Simulation summary

We ran SCAN on CuPd2Sn (space group Fm-3m) (on the lattice of HfPd2Sn) and found that its DOS near E_F (about ±0.2 eV) is 0.426 states/eV per atom and its average Fermi velocity is 8.587 10⁵ m/s.

When tetragonal NbCu (space group P4/mmm, no. 123) is calculated with TPSS, the atomic volume is 14.7 Å³/atom.

We ran hybrid DFT (HSE06) on tetragonal TaNi6Sn (space group P4/mmm, no. 123) and found that its softest optical mode frequency at q = 0 (negative if unstable) is 114.4 cm⁻¹.

When unstrained TiS (P63/mmc) is measured, the volume is 15.18 Å³/atom (diffraction). When NiAs-type titanium monosulphide (biaxially strained by -2.4% in the (10-10) plane) is calculated with vdW-DF3-opt1, the atomic volume is 14.1 Å³/atom.

We ran DFT-PBEsol on Cs2Li4BiSb (space group Pmm2) and found that its polycrystalline shear wave velocity is 1.550 km/s and its θ_D from elastic constants is 162.0 K.

We ran DFT-PBEsol on tetragonal La2Mn2O3S2 (space group I4/mmm, no. 139) (constrained to the La2Fe2O3S2 lattice) (remark: without LO-TO splitting) and found that its ω_max(Γ) is 556 cm⁻¹.

We ran DFT-PBEsol on rhombohedral La2GaNiO6 (space group R-3, no. 148) and found that its net spin moment is 0.10 μ_B/atom.

When BaV2O6 (space group Pbam) is calculated with DFT (r2SCAN), the atomic volume is 13.1 Å³/atom.

We ran DFT (r2SCAN) on tetragonal Ba4SSe3 (space group P4/mmm, no. 123) (constrained to the Sr4SSe3 lattice) and found that its softest optical mode frequency at q = 0 (negative if unstable) is 30.44 cm⁻¹.

When orthorhombic silver hexathiohypodiphosphate (space group Imm2, no. 44) is calculated with optB88-vdW, the DOS near E_F (about ±0.2 eV) is 0.181 states/eV per atom.

When tetragonal Zr4Ti4SiGe3 (space group I4mm, no. 107) is calculated with PET-OMAD-S (machine-learned potential), the E_form is -0.83 eV/atom.

We ran DFT (r2SCAN) on IrB (space group P4/nmm) and found that its in-plane ρλ product is 9.169 10⁻¹⁶ Ω m² and its ρ × λ parallel to the c axis is 25.41 10⁻¹⁶ Ω m².